DFT results

compound & symmetry & system & functional & mean atomic volume [A^3/atom] & lab value \\
\hline
MgZn2Te3 & Imm2 & +1% biaxial strain in the (001) plane & PET-OMAD-S (machine-learned potential) & 30 & - \\
NiAs-type scandium monotelluride & - & NiAs-type before relaxation & PET-OMAD-S (machine-learned potential) & 25 & - \\
D023 HfAl3 & I4/mmm & at 5 GPa & DFT (r2SCAN) & 16 & - \\
TaZr2HfO8 & P-4m2, tetragonal & - & SevenNet-0 (machine-learned potential) & 11 & - \\
Cd6SeSTe4 & C222, orthorhombic & - & PBE+D3(BJ) & 32 & - \\
ZrBa2Si2O8 & P4bm, tetragonal & (001) in-plane biaxial strain of +1.5% & PET-MAD-S 1.6 (machine-learned potential) & 15 & - \\
SnAuMgLi & F-43m, cubic & - & PET-OMat-S (machine-learned potential) & 19 & volume 16.89 Å³/atom (diffraction) \\
TaTe2 & R-3m & +3% uniaxial strain along [11-20] & PBE+D3(BJ) & 26 & unstrained TaTe2 (C2/m): volume 26.32 Å³/atom (diffraction) \\
Al2GaIn2Sb5 & Cm, monoclinic & (001) in-plane biaxial strain of -1.5% & DFT (r2SCAN) & 31 & - \\
ZnHgTe2 & R3m, rhombohedral & - & DFT-PBEsol & 31 & - \\
Sn3SiGe4 & R3, rhombohedral & (0001) in-plane biaxial strain of +1% & MACE-MPA-0 (machine-learned potential) & 25 & - \\
Sr2ZnBi2 & Ibam & -1.2% uniaxial strain along [001] & SevenNet-l3i5 (machine-learned potential) & 35 & - \\
NaCl-type strontium telluride & - & (111) in-plane biaxial strain of -2.4% & CHGNet 0.3.0 (machine-learned potential) & 37 & - \\
GeSi3 & P-4m2 & -3% biaxial strain in the (001) plane & PET-OMat-S (machine-learned potential) & 20 & - \\
SnTiSrBaO6 & Pmmm, orthorhombic & under 2.5 GPa pressure & PET-MAD-S 1.6 (machine-learned potential) & 13 & - \\
InGaPSb & R3m, rhombohedral & - & DFT-PBEsol & 27 & - \\
δ2-molybdenum mononitride & - & under 7.5 GPa pressure & DFT-PBE & 10 & MoN (P63mc) at ambient pressure: volume 10.01 Å³/atom (diffraction) \\
SnZrTi2O8 & Pmm2 & at 3 GPa & PW91 & 11 & - \\
ZrNbO4 & P-4m2, tetragonal & - & DFT-PBE & 11 & - \\
silver (Ag) & - & - & DFT-PBE & 18 & volume 17.06 Å³/atom (diffraction) \\
Ga4SiO8 & C2/m & at 1.5 GPa & DFT (r2SCAN) & 10 & - \\
AlScSi2O7 & C2, monoclinic & - & rigid-ion Morse (force field) & 11 & - \\
zinc blende gallium bismuthide & - & under 4 GPa pressure & DFT-PBE & 31 & - \\
BiMgLi2 & P4/mmm, tetragonal & - & PET-OMAD-S (machine-learned potential) & 20 & - \\